First-principles data

At the vdW-DF-C09 level, rhombohedral MnB2VO6 (R-3) (+1.12% shear deformation between [11-20] and [1-100]) shows a net moment of 0.60 μB/atom.
At the rSCAN level, orthorhombic Au3PdCu4Sn4 (Amm2) (-2.25% [100] uniaxial strain) (remark: doubtful) shows an energy relative to the unstrained cell of 4.398 meV/atom.
According to PBE, triclinic ZrHfTi2O8 (P-1) (under biaxial strain of -2% in the (001) plane) has a hole mass (harmonic mean over directions) of 2.378 m_e, an energy relative to the unstrained cell of 10.57 meV/atom and a mean in-plane stress, positive in tension of -7.097 GPa.
According to PBE, cubic AgSb3 (Pm-3m) has an energy of formation of 0.29 eV/atom.
According to PET-OMAD-S (machine-learned potential), Cu3PS4 (Pmn21) has an energy of formation of -0.33 eV/atom.
According to PBE, trigonal Cu2GaAlO4 (P-3m1) (remark: doubtful) has a hole mass (harmonic mean over directions) of 4.203 m_e.
According to MACE-MPA-0+D3(BJ) (machine-learned potential), AlB7P8 (Fmm2) has a volume of 15.6 Å³/atom.
According to PBE, orthorhombic ordered Hf0.25Zr0.75O2 (Amm2) has a mean electron mass of 0.85 m_e.
According to MACE-MPA-0 (machine-learned potential), NiSi2 (Fm-3m) (+1.5% biaxial strain in the (001) plane) has an energy relative to the unstrained cell of 3.420 meV/atom and a mean in-plane stress, positive in tension of 2.677 GPa.
At the MACE-MPA-0 (machine-learned potential) level, cubic KNaVF6 (F-43m) (under biaxial strain of -1% in the (001) plane) shows an energy relative to the unstrained cell of 0.651 meV/atom and a mean in-plane stress, positive in tension of -0.635 GPa.
At the PET-OMat-S (machine-learned potential) level, tetragonal CoPtCuNi (P4mm) shows an energy of formation of 0.01 eV/atom.
According to PBEsol, trigonal In2Ga5AlP8 (P3m1) (uniaxial [1-100] strain of +3%, laterally clamped) has an energy relative to the unstrained cell of 7.911 meV/atom and a uniaxial stress, positive in tension of 3.994 GPa.
At the vdW-DF-cx level, orthorhombic LiLaPbP2 (Pmmm) (under biaxial strain of -0.75% in the (001) plane) shows a volume of 21.6 Å³/atom.
At the PBEsol level, cubic LiPb (Fd-3m) (using the LiIn cell parameters) shows a density of states within about 0.2 eV of the Fermi level of 0.346 states/eV per atom and a mean Fermi velocity of 7.105 10⁵ m/s.
At the PBEsol level, hexagonal NiS (under biaxial strain of +2.4% in the (11-20) plane) (remark: doubtful) shows a mean Fermi velocity of 3.342 10⁵ m/s.
At the LDA level, hexagonal Ti2GaP3 (P-6m2) shows a volume of 15.3 Å³/atom.
At the HSE06@PBE level, hexagonal ordered W0.25Mo0.75S2 (P-6m2) (under biaxial strain of -1% in the (0001) plane) shows a calculated band gap of 1.29 eV.
At the SCAN level, a 2D sheet of HfTe2 (strained +3% along both in-plane axes) shows an electron affinity of 4.74 eV.
At the PBEsol level, TaNb3As2P2 (Cm) (+0.75% biaxial strain in the (010) plane) shows a longest distance from Nb to its first shell of neighbours of 2.597 Å and a strain normal to the (010) plane of -0.698 %.
At the LDA level, orthorhombic TaWO4 (Cmmm) shows a density of states within about 0.2 eV of the Fermi level of 0.424 states/eV per atom.
At the HSE06@PBE level, rhombohedral In2S3 (R-3m) (under biaxial strain of +1.5% in the (0001) plane) shows a calculated band gap of 1.16 eV. Experimentally, unstrained In2S3 (I41/amd) has a band gap of 2.12 eV (powder, optical characterisation).
According to PBEsol, orthorhombic Pt3NiSi8 (Cmmm) (under 5 GPa) has a volume of 14.8 Å³/atom.
At the PBEsol level, cubic RhCu (Pm-3m) shows a bulk modulus of 216 GPa.
At the MACE-MPA-0+D3(BJ) (machine-learned potential) level, trigonal Ga4TeSe2S (P3m1) shows a volume of 25.2 Å³/atom.
According to HSE06, trigonal LiSbSe2 (P3m1) has a calculated smallest direct gap of 0.645 eV.
According to RPBE, rhombohedral Li2AuZnCd4 (R3m) (remark: doubtful: it includes the strain energy of another functional's geometry) has an energy of formation of -0.17 eV/atom.
According to r2SCAN, V2AlC MAX phase (+1.2% [11-20] uniaxial strain) has a lattice constant c of 13.08 Å, a density of 4.911 g/cm³, a mean distance to the nearest neighbour of 2.187 Å, a shortest distance from Al to its first shell of neighbours of 2.722 Å, a longest distance from Al to its first shell of neighbours of 2.921 Å and a mean transverse strain of -0.258 %. When unstrained V2AlC (211 MAX phase, P63/mmc) is measured, the density is 4.8 g/cm³. When unstrained V2AlC (MAX phase, P63/mmc) is measured, a = 2.91, c = 13.19 Å.
According to PET-OMat-S (machine-learned potential), monoclinic HfTi2N3 (C2/c) has a shear modulus (Hill average) of 136.6 GPa, a Young's modulus (Hill average) of 347.4 GPa, a highest zone-centre vibration of the computed cell of 635.4 cm⁻¹, an energy relative to the Immm order of 2.797 meV/atom, a Poisson's ratio (Hill average) of 0.272 and a longitudinal speed of sound in a polycrystal of 7.192 km/s.
At the PBE+D3(BJ) level, Hf2CO2 (I4/mmm) shows an energy of formation of -1.26 eV/atom.
According to rev-vdW-DF2, rhombohedral GeSb2Se2Te2 (R3m) (+2% [11-20] uniaxial strain) has an energy relative to the unstrained cell of 1.911 meV/atom and a uniaxial stress, positive in tension of 1.069 GPa.
According to PBEsol, rhombohedral PbZnSe2 (R-3m) has a density of 7.778 g/cm³, a mean distance to the nearest neighbour of 2.768 Å, a lattice constant a of 3.988 Å, a lattice constant c of 20.02 Å and a mean distance from the Zn site to its 6 nearest neighbours of 2.683 Å.
According to SevenNet-l3i5 (machine-learned potential), hexagonal Cs3AuS (P63/mmc) (remark: doubtful: it relaxed to a cell whose proportions differ from the given one's by over 8%) has an elastic constant C11 of 12.11 GPa, an elastic constant C12 of 8.00 GPa, an elastic constant C13 of -3.31 GPa, an elastic constant C33 of 15.23 GPa and an elastic constant C44 of -1.28 GPa.